Within LAK, La3Y3Al2C2 (Fmmm, #69) (remark: doubtful: it includes the strain energy of another functional's geometry) is found to have a ΔEf of -0.38 eV/atom.

ZrMo2O8 (Pmn21, #31) (uniaxially strained by -2% along [001]) was studied in PET-MAD-S 1.6 (machine-learned potential), where its volume equals 18.0 Å^3/atom. As measured, unstrained ZrMo2O8 (Pmn21) has a volume of 17.87 Å³/atom (diffraction).

Within r2SCAN, Sr2ZrPbO6 (P21/c, #14) is found to have a volume of 14.3 Å^3/atom.

Within LDA, W3N2 (R-3m, #166) is found to have a ΔEf of -0.24 eV/atom.

Within PBEsol+D3(BJ), BeZn2Te3 (P3m1, #156) is found to have a calculated minimum vertical band gap of 1.678 eV.

Within LAK, Hf3VC4 (Pm-3m, #221) is found to have a calculated bandgap of 0.00 eV.

Within LDA (VWN), chalcopyrite ZnSiN2 is found to have a calculated bandgap of 3.26 eV.

Within HSE06, InAlGa2As2Sb2 (Pm) is found to have a direction-averaged hole mass mh (harmonic mean) of 0.142 mₑ and a ΔE_mix vs. Pm InGa3As2Sb2 and Pm InAl3As2Sb2 of 1.382 meV/atom.

ferroelectric LiTaO3 (R3c) (+1.5% biaxial strain in the (0001) plane) was studied in HSE06, where its calculated minimum vertical band gap equals 5.289 eV. As measured, unstrained LiTaO3 (R3c) has a smallest direct gap of 4.9 eV (298 K).

Ti3Sn2S5Se5 (P3m1, #156) was studied in HSE06+D3(BJ) (remark: doubtful), where its calculated bandgap equals 0.42 eV.

Within PBEsol, wurtzite ZnS (P63mc) (at 4 GPa) is found to have a lowest optical phonon frequency at Γ (imaginary shown as negative) of 64.55 cm^-1, a Tr(κL)/3 at 300 K of 42.94 W/m-K, a phonon thermal conductivity κph in the plane normal to c at 300 K of 43.05 W/m-K, a κL,c(300 K) of 42.72 W/m-K and an isotropic average of the lattice thermal conductivity tensor at 300 K in the absence of isotopic disorder of 50.45 W/m-K. In the lab, ZnS (cubic, F-43m) shows a thermal conductivity of 27 W/(m K) (single crystal, undoped). In the lab, ZnS (cubic, F-43m) at ambient pressure shows a thermal conductivity of 0.27 W/(cm K), or 27 W/(m K) (300 K). In the lab, ZnS (wurtzite, P63mc) at ambient pressure shows a thermal conductivity of 27 W/(m K) (in the basal plane).

beta-W (+1% strain along the [110] axis, no transverse cell relaxation) was studied in HSE06 (remark: without LO-TO splitting), where its maximum zone-center phonon frequency (no LO-TO splitting) equals 246 cm^-1.

Within vdW-DF3-opt1, WIr2Cu (I4/mmm, #139) is found to have a density of states within about 0.2 eV of the Fermi energy of 0.430 states/eV per atom and a ⟨vF⟩ of 5.958 10⁵ m/s.

Sc2Hf2O7 (Fd-3m, #227) was studied in SevenNet-l3i5 (machine-learned potential), where its Voigt–Reuss–Hill shear modulus equals 82.54 GPa, its polycrystalline Young's modulus (Hill) equals 212.8 GPa, its C11 equals 329.1 GPa, its C12 equals 87.37 GPa, its C44 equals 63.66 GPa and its Poisson's ratio (Hill) equals 0.289.

Within r2SCAN, TiAgAl2 (P-6m2, #187) is found to have a density of states within about 0.2 eV of the Fermi energy of 0.434 states/eV per atom, a ⟨vF⟩ of 4.080 10⁵ m/s, a Voigt–Reuss–Hill shear modulus of 66.85 GPa, a polycrystalline Young's modulus (Hill) of 168.0 GPa, a C11 of 191.5 GPa and a C12 of 74.63 GPa.

In4GaP3Bi2 (Imm2, #44) was studied in PBEsol, where its density of states within about 0.2 eV of the Fermi energy equals 0.099 states/eV per atom.